Calculated properties

At the PBE+D3 level, rock-salt cesium chloride (space group Fm$\bar{3}$m) shows a volume of 45 Å³/atom. When it is measured, the volume is 43.24 Å³/atom (diffraction).
According to DFT-PBEsol, InGa$_3$Al$_2$N$_6$ (space group Cm) (+2% uniaxial strain along [010]) has a hole mass (harmonic mean over directions) of 0.517 m_e, an energy relative to the unstrained cell of 3.660 meV/atom and a uniaxial stress, positive in tension of 5.096 GPa.
At the DFT-PBEsol level, AlGa$_3$P$_4$ (space group P$\bar{4}$3m) (-2.4% biaxial strain in the (001) plane) (remark: without LO-TO splitting) shows a highest zone-center phonon of 450 cm-1.
According to DFT-r2SCAN, LuYO$_3$ (space group P3m1) (at 10 GPa) (remark: doubtful) has a calculated band gap of 5.0 eV.
According to DFT-r2SCAN, Al$_3$As$_2$Sb (space group P3m1) (+0.5% biaxial strain in the (0001) plane) (remark: without LO-TO splitting) has a highest zone-center phonon of 377 cm-1.
According to SCAN, Al4Sb3As (space group P3m1) has a calculated band gap of 0.5 eV.
At the rev-vdW-DF2 level, N$_2$OBr (space group R$\bar{3}$m) shows a density of states within about 0.2 eV of the Fermi level of 0.537 states/eV per atom.
At the DFT-PBEsol level, Ni5Ga3 (space group Cmmm) (+2% uniaxial strain along [001]) shows a volume of 11 Å³/atom. In experiments on unstrained Ni5Ga3 (Cmmm), the volume is 11.92 Å³/atom (diffraction).
At the MS2 level, Ni$_2$Pd$_2$Si$_3$Ge (space group Pm) shows a calculated band gap of 0.0 eV.
According to DFT-PBE, cobalt orthosilicate (space group Fd$\bar{3}$m) (no spin) has a volume of 9 Å³/atom. When Co2SiO4 (Pnma) is measured, the volume is 10.54 Å³/atom (diffraction).
At the MACE-MPA-0+D3(BJ) (machine-learned potential) level, HfZrCl$_8$ (space group P2) (-1% biaxial strain in the (100) plane) shows an energy relative to the unstrained cell of 0.454 meV/atom and a mean in-plane stress, positive in tension of -0.262 GPa.
According to PBE+D3(BJ), WMoS$_4$ (space group Pm) (+0.5% biaxial strain in the (001) plane) has a static dielectric constant of 13.